With HSE06 hybrid DFT, we obtain for rhombohedral ordered K0.5Li0.5ScTe2 (R-3m, rhombohedral) a calculated VBM–CBM gap of 1.4 eV.

Calculations on tetragonal LaMnGe (P4/nmm, tetragonal) with DFT (PBE) yield a calculated VBM–CBM gap of 0.0 eV.

Calculations on trigonal Ba2MgMoO6 (P-3m1, trigonal) (start: r²SCAN) with GW (G0W0@r2SCAN) yield a calculated VBM–CBM gap of 4.0 eV. Measurements on Ba2MgMoO6 (Fm-3m) find a band gap of 2.7 eV (powder, diffuse reflectance).

With HSE06 hybrid DFT, we obtain for tetragonal BeB2S4 (I-42m, tetragonal) a calculated VBM–CBM gap of 2.7 eV.

With r2SCAN meta-GGA, we obtain for Li2TlBO4 (I-42m) a calculated VBM–CBM gap of 1.3 eV.

Calculations on paraelectric hexagonal YGaO3 with r2SCAN meta-GGA yield a calculated VBM–CBM gap of 3.3 eV.

With HSE06 hybrid DFT, we obtain for trigonal Mg(BF4)2 (P-3m1, trigonal) a calculated VBM–CBM gap of 10.3 eV.

With r2SCAN+rVV10, we obtain for monoclinic CsAgS3 (C2/c, monoclinic) a calculated VBM–CBM gap of 1.4 eV.

Calculations on monoclinic Li2Mn3B2O7 (Cc, monoclinic) with r2SCAN meta-GGA yield a calculated VBM–CBM gap of 2.7 eV.

Calculations on triclinic U2TaWN6 (P-1, triclinic) with r2SCAN meta-GGA yield a calculated VBM–CBM gap of 0.0 eV.

Calculations on tetragonal LaCdAlS4 (I-4, tetragonal) with HSEsol yield a calculated VBM–CBM gap of 2.4 eV.

With DD-r2SCANH with spin-orbit coupling, we obtain for Rb2HfF6 (P-3m1) a calculated VBM–CBM gap of 13.1 eV.

Calculations on monoclinic IrI3 (C2/m, monoclinic) with HSE06 hybrid DFT yield a calculated VBM–CBM gap of 2.2 eV. As measured, IrI3 (C2/m) has a band gap of 1.49 eV (powder, 295 K, diffuse reflectance).

Calculations on orthorhombic LiThFeH5 (Imm2, orthorhombic) with HSE06 hybrid DFT yield a calculated VBM–CBM gap of 1.0 eV.

With HSE06 hybrid DFT, we obtain for trigonal Ga2HfTe4 (P3m1, trigonal) a calculated VBM–CBM gap of 0.4 eV.

Calculations on trirutile MnSb2O6 with r2SCANh yield a calculated VBM–CBM gap of 0.7 eV. When MnSb2O6 (P321) is measured, the band gap is 1.78 eV (nanostructure, photoacoustic spectroscopy).

Calculations on AgAsS2 (R-3) with r2SCANh yield a calculated VBM–CBM gap of 2.4 eV. As measured, AgAsS2 (phase not stated) has a band gap of 1.95 eV.

With HSE06 hybrid DFT, we obtain for tetragonal BiMgO2Br (P4mm, tetragonal) a calculated VBM–CBM gap of 3.3 eV.

Calculations on orthorhombic LaScSe3 (Pnma, orthorhombic) with r2SCANh yield a calculated VBM–CBM gap of 0.7 eV.

With r2SCAN meta-GGA, we obtain for tetragonal PbSO4 (I41/a, tetragonal) a calculated VBM–CBM gap of 4.5 eV.

Calculations on vacancy-ordered double perovskite Cs2SnBr6 with HSE06 hybrid DFT yield a calculated VBM–CBM gap of 2.2 eV.

With DFT (PBEsol), we obtain for hexagonal ThPtGe (P63mc, hexagonal) a calculated VBM–CBM gap of 0.0 eV.

With HSE06 hybrid DFT, we obtain for CdSeO3 (P213) a calculated VBM–CBM gap of 4.4 eV.

Calculations on Pr2MgMnO6 (R-3) with r2SCAN+U (remark: 4f levels left out) yield a calculated VBM–CBM gap of 3.0 eV.

With HSE06 hybrid DFT, we obtain for Cs2NaInCl6 (Fm-3m) a calculated VBM–CBM gap of 4.5 eV. Measurements on Cs2NaInCl6 (Fm-3m) find an optical gap of 4.9 eV (powder, UV-vis absorption).

Calculations on orthorhombic BaSn2S4 (Ama2, orthorhombic) with r2SCAN meta-GGA yield a calculated VBM–CBM gap of 2.0 eV.

Calculations on monoclinic Tl4WO5 (Cc, monoclinic) with HSE06 hybrid DFT yield a calculated VBM–CBM gap of 2.8 eV.

Calculations on rhombohedral Fe2Co2Zn (R-3m, rhombohedral) with r2SCAN meta-GGA yield a calculated VBM–CBM gap of 0.0 eV.

With r2SCAN+rVV10, we obtain for tetragonal KCu3Cl4 (I-42m, tetragonal) a calculated VBM–CBM gap of 1.2 eV.

With evGW0, we obtain for β-CaB4O7 a calculated VBM–CBM gap of 11.1 eV.

With r2SCAN0, we obtain for tetragonal ordered Cs0.5Li0.5Cl (P4/nmm, tetragonal) a calculated VBM–CBM gap of 7.6 eV.

Calculations on triclinic Mn2VWO6 (P1, triclinic) with r2SCAN+U yield a calculated VBM–CBM gap of 1.3 eV.